DFT results

According to vdW-DF-cx, LuTeCl in C2/m has an exfoliation energy of 15.4 meV/Å².

At the VASP (PBEsol with hybrid band edges) level, CuI with S impurities at 10^18.5 cm⁻³, grown at 350 °C under conditions corresponding to 0.74 on a scale from anion-poor (0) to anion-rich (1) shows a log10 of the holes per cm³ of 19.11, an acceptor level of 0.327 eV, a log10 of the compensating charge per cm³ of 18.46, a log10 of the solubility per cm³ of 18.35 and a supersaturation of 0.00963 eV.

At the DFT (PBE) level, PtV in P4/mmm shows a volume of 14.3 Å³ per atom. Experiment gives it a volume of 14.08 Å³/atom (diffraction).

At the DFT (PBE) level, Ir₂YLa in Pmmn shows a density of 11.00 g/cm³, a cohesive energy of 6.46 eV/atom and a states at Fermi level of 0.21 per eV per atom.

According to DFT (r2SCAN), In₄NiPa₂Te₂ in I4/mmm has a largest atomic moment of 1.06 μB, a magnetisation of 0.00 T, a size of the spin polarisation at Fermi level of 0.0 % and a lead of parallel spins over the best other order of -53 meV per magnetic atom.

At the DFT (r2SCAN) level, ZrTmSb in I4/mmm shows a formation energy of -0.89 eV per atom.

At the DFT (r2SCAN) level, La₂CaH₈ in P3̄m1 shows a density of 4.11 g/cm³, an energy above competing phases of 37 meV/atom and a cohesive energy of 3.26 eV/atom.

According to DFT (r2SCAN), NiErSi₂ in Cmcm has a density of 7.43 g/cm³, an energy above competing phases of -28 meV/atom and a states at Fermi level of 0.33 per eV per atom.

According to hybrid DFT (HSE06), HfNF in P2₁/m has a computed band gap of 3.37 eV.

At the DFT code (r²SCAN) level, MoS2, doped with 10^19 cm⁻³ Nb, grown at 700 °C with anion share 0.3 (remark: an upper limit) shows a log10 of the compensating charge per cm³ of 12.

At the r²SCAN+rVV10 level, a neutral missing Se atom in VTl₃Se₄ in I4̄3m shows a change of the net moment by a vacancy of 2 μB.

At the DFT (r2SCAN) level, the (111) surface plane of PbNi₂Sc₂ in Cmmm (without spin polarization) shows a work function of 3.77 eV.

According to DFT (r2SCAN), CsCl-type MgPd in Pm-3m has a volume of 15.7 Å³ per atom. As measured, it has a volume of 15.78 Å³/atom (diffraction).

At the DFT (r2SCAN) level, Na5LuMo4O16 in I41/a shows a net magnetic moment of 0.00 μB per atom.

At the DFT (PBE) level, BaRu2Si2 in I4/mmm shows a net magnetic moment of 0.00 μB per atom.

According to r²SCAN+rVV10, SnP2O6 in C2 has a density of 3.74 g/cm³ and a cohesive energy of 5.23 eV/atom. Measurements on SnP2O6 (amorphous) find a density of 3.38 g/cm³ (296 K).

According to DFT (r2SCAN), Os₂Y₂I in P6̄m2 has a volume of 26.8 Å³ per atom.

According to r²SCAN+rVV10, TlHf₂ in P4/nmm has a net magnetic moment of 0.00 μB per atom.

At the DFT (r2SCAN) level, W5SiB2 in I4/mcm shows a density of 15.96 g/cm³, an energy above competing phases of -14 meV/atom, a cohesive energy of 7.38 eV/atom and a states at Fermi level of 0.48 per eV per atom.

At the DFT (r2SCAN) level, ScInP₂O₈ in I4̄m2 shows a volume of 10.8 Å³ per atom.

According to DFT (r2SCAN), ReWSi₃ in P4/nmm has a formation energy of -0.23 eV per atom.

According to DFT (r2SCAN), Cu₉Tl₂Se₆ in P2₁/m has a formation energy of -0.23 eV per atom.

According to hybrid DFT (HSE06), CsInS3 in P21/c has a computed band gap of 3.22 eV.

According to DFT (PBE), the (001) surface of CsLiIr4Ge4 in P4/mmm (another cut) has a surface energy of 0.49 J/m².